First-principles data

| Crystal | Space group | Case | Method | Volume [Å³ per atom] | expt. |
|---|---|---|---|---|---|
| Mg4TiAg5 | P4/mmm | - | r2SCAN meta-GGA | 18 | - |
| SrRuO3 (monostrontium ruthenate) | No. 74 | +2% equibiaxial strain in (010) | PET-OMat-S (machine-learned potential) | 13 | unstrained SrRuO3 (Pnma): volume 12.08 Å³/atom (diffraction) |
| Cd2Mg6S5Te3 | No. 156 | -0.5% equibiaxial strain in (0001) | DFT (PBEsol) | 27 | - |
| Sc3TeS2 | No. 164 | - | r²SCAN+D3(BJ) | 22 | - |
| IrI3 (iridium triiodide) | No. 162 | - | rVV10 | 34 | - |
| ZrAuSn | No. 187 | - | PET-OMAD-S (machine-learned potential) | 20 | - |
| Nb5S2 | No. 139 | - | rev-vdW-DF2 | 17 | - |
| ScTiCu4In2 | I4mm | - | DFT (PBEsol) | 16 | - |